crystal	symmetry	system	theory	computed band gap [eV]	expt.
strontium pyrotantalate	Cmcm, No. 63	at 20 GPa	HISS+SOC	4.64	Sr2Ta2O7 (Cmcm) at ambient pressure: band gap = 4.6 eV
TaWSe3S	Pm, No. 6	+1.5% (001) biaxial strain, out-of-plane dimension fixed	HSE06+D3(BJ)	0.00	-
Ba2AgAuSb2	Pc, No. 7	ε_[100] = +0.5%, uniaxial	HISS	0.53	-
Li2HfI6	R-3, No. 148	-	DD-r2SCANH	3.79	-
Cs4KNaAt6	C2/m	-	PBEsol0	4.33	-
Ta2GaB	R3m, No. 160	-	TM	0.00	-
Mg3CdS4	R-3m, No. 166	-	DD-r2SCANH	3.54	-
Na2CaSnSTe3	Cm, No. 8	-	PBEsol	0.96	-
CsAuH3	I4/mmm	-	HSE06	3.67	-
InAl2GaO6	Cm, No. 8	-	evGW0@PBEsol	5.05	-
potassium oxide	Pnma, No. 62	-	r²SCAN	2.90	-
CaAuZn2Sn	I4mm, No. 107	constrained to the CaAuZn2Ge lattice	HSE12s	0.00	-
Y2HfNiCu2Al3	Amm2, No. 38	-	HSE12s	0.00	-
Ag5Pb	R32	-	HSE06	0.00	-
Rb2TeCl2Br4	I4/m, No. 87	-	revPBE0	3.70	-
orthorhombic zinc germanium nitride	-	+2% strain along the [100] axis, no transverse cell relaxation	GLLB-SC	2.96	unstrained ZnGeN2 (Pna21): band gap = 3.2 eV
Cd5Se3Te2	Imm2, No. 44	-	PBEsol	0.25	CdSe0.6Te0.4 (hexagonal, P63mc): band gap = 1.55 eV (film, optical absorption)
TaPd2Al	P4/mmm, No. 123	+2% (001) biaxial strain, out-of-plane dimension fixed	HISS+SOC	0.00	-
In2AlP3	C222_1, No. 20	-	r²SCAN	1.87	-
SrCa2NSb	P4/mmm, No. 123	-	r²SCAN	0.55	-
MoTiSi3C5	P3m1, No. 156	-	PBEsol	0.00	-
SiGe	Amm2, No. 38	+1.5% shear, axes [100] and [001]	PBEsol	0.29	Si0.5Ge0.5 (alloy, amorphous): optical gap = 1.45 eV (film, hydrogenated a-Si,Ge:H, about 50 at.% Ge, glow discharge, Tauc plot)
In3Se2SF3	R32, No. 155	-	optB86b-vdW	0.78	-
Be3Cd3S5Se	P3m1, No. 156	-	PBE0	3.09	-
Ta2V4AsP5	Cm, No. 8	-	HSE06	0.00	-
In3AuBi4	I-42m, No. 121	constrained to the In3AuSb4 lattice	MS-PBEl	0.00	-
Li6OTe2	P-3m1, No. 164	-	HSE06	2.38	-
RbKBr2	R-3m, No. 166	-	r²SCAN	4.95	-
tin monosulfide	Fm-3m, No. 225	constrained to the ZnS lattice	HSE06	0.00	unstrained SnS (alpha-SnS, orthorhombic Pnma): band gap = 1.05 eV
Li3ClI2	Imm2	+1.5% biaxial strain in the (001) plane, other dimensions held	HSE12s	5.16	-
SnSiGe2	Pmm2, No. 25	-	HSE06	0.17	-
NaAg3Li2Sb2	P3m1	-	r2SCAN+D3(BJ)	0.00	-